Simulation summary

Compound & Symmetry & Case & Theory & Remark & Result & experimental value \\
\hline
molybdenum monocarbide & #194 & keeping the MoN lattice & r2SCAN meta-GGA & - & mean density of states in a window of roughly ±0.4 eV centred on EF 0.336 states/eV per atom & - \\
Ag2BaS4Sn & #12 & - & DFT-LDA & - & volume per atom 21.1 Å^3/atom & Ag2BaS4Sn (I222): volume = 24.78 Å³/atom (diffraction) \\
AsHgPt & #129 & at 1.5 GPa & DFT (PBE) & doubtful & mean density of states in a window of roughly ±0.2 eV centred on EF 0.463 states/eV per atom & - \\
Al2NiTi & #26 & ε_biax = +3% in the (100) plane & r2SCAN meta-GGA & - & mean density of states in a window of roughly ±0.2 eV centred on EF 0.760 states/eV per atom & - \\
Ga2AlAs3 & C222 & - & r2SCAN+D3(BJ) & - & calculated band gap Eg 1.17 eV & - \\
BrClLi2 & #156 & ε_biax = +2% in the (0001) plane & DFT (PBE) & - & calculated band gap Eg 5.27 eV & - \\
Co2GdGe2 & #139 & - & DFT (PBEsol) & doubtful & total magnetic moment per atom 1.41 μB per atom & - \\
Ga4SSe2Te & #156 & - & DFT-LDA & doubtful: it includes the strain energy of another functional's geometry & formation energy -0.51 eV atom⁻¹ & - \\
SrZnO2 & P4/mmm & - & DFT (PBEsol) & - & C44 59.95 GPa; νH 0.267; vL (polycrystal) 5.994 km/s; transverse wave speed cT in a polycrystalline solid 3.381 km/s; Debye temperature (elastic) 467.4 K & - \\
Al2Au3Cu2Sn2 & #156 & - & DFT (PBEsol) & - & mean density of states in a window of roughly ±0.2 eV centred on EF 0.318 states/eV per atom & - \\
Ag4NbSc2Ta & #25 & - & PET-OMat-S (machine-learned potential) & - & volume per atom 18.6 Å^3/atom & - \\
S2Sc2Se & #164 & - & DFT-LDA & doubtful: it includes the strain energy of another functional's geometry & formation energy -1.51 eV atom⁻¹ & - \\